First-principles data

Within MS2, Ti2NbCo8Cu intermetallic (space group Pmm2, orthorhombic) (-1% biaxial strain parallel to (001)) is found to have a N(E) within ~0.4 eV of E_F of 1.231 states/eV per atom. Within PBEsol+D3(BJ), wurtzite InSb is found to have an atomic volume of 33.8 Å³/atom. Experiment gives InSb (F-43m) a volume of 33.85 Å³/atom (diffraction). A sheet of NbWReS6 (+1.2% biaxial strain in its plane) was studied in HSE06@PBE, where its calculated lowest direct band-gap energy E_dir equals 1.803 eV. TaNbN2 (tantalum niobium nitride) (space group C2, monoclinic) was studied in GGA-PBE, where its average distance from the N site to its 6 nearest neighbors equals 2.239 Å. SiGe7 (space group I-42m, tetragonal) was studied in MACE-MPA-0 (machine-learned potential), where its atomic volume equals 22.9 Å³/atom. EuFe4Sn2 intermetallic (space group Pnnm, orthorhombic) was studied in PBE+U, where its largest on-site spin moment equals 6.750 Bohr magnetons. Ga2AlP3 (gallium aluminum phosphide) (space group P3m1, trigonal) was studied in LDA (remark: without LO-TO splitting), where its highest-frequency Γ mode without LO–TO splitting equals 445 cm-1. Within CHGNet 0.3.0 (machine-learned potential), AlGe2TaO6 (space group P4/mmm, tetragonal) (20 GPa) is found to have an atomic volume of 10.7 Å³/atom. BiTaSe4 (bismuth tantalum selenide) (space group Cm, monoclinic) was studied in PET-OMat-S (machine-learned potential) (remark: without LO-TO splitting), where its highest-frequency Γ mode without LO–TO splitting equals 221 cm-1. Within r²SCAN, Laves phase CsBi2 is found to have an atomic volume of 39.1 Å³/atom. ScSn3Ge4 (scandium tin germanide) (space group Pm-3m, cubic) was studied in GGA-PBE, where its bulk modulus equals 60 GPa. Within HSE06@PBE, LiBaB3S6 (space group Cc, monoclinic) (biaxially strained by +3% in the (001) plane, cell otherwise fixed) is found to have a calculated lowest direct band-gap energy E_dir of 4.062 eV. Within HSE06@PBE, Pb2HfZrO6 (space group P4/mmm) (at 8 GPa) is found to have a calculated lowest direct band-gap energy E_dir of 3.510 eV. A freestanding sheet of BN was studied in HSE, where its electron affinity equals 1.00 eV. Within r²SCAN, NaZn2BO3F2 (space group C2) (at 5 GPa) is found to have a theoretical density of 4.379 g/cc, a ⟨d_NN⟩ of 1.718 Å and a d_min(Zn–any atom) of 1.923 Å. Within PET-OMat-S (machine-learned potential), La2Sc2InN5 (space group C2/m) is found to have a lowest zone-center optical phonon frequency (negative if imaginary) of -142.4 cm-1.